[DFT (r2SCAN)] NbKO3 (P4mm), uniaxial [001] strain of -3% (remark: without LO-TO splitting): top optical phonon = 564 cm⁻¹ [experiment: unstrained NbKO3 (orthorhombic perovskite, Amm2): highest zone-centre phonon = 602 cm⁻¹ (ceramic, 300 K, Raman scattering)]
[DFT (r2SCAN)] HfCuSn (P63mc), +2% uniaxial strain along [1-100], other dimensions held (remark: without LO-TO splitting): top optical phonon = 200 cm⁻¹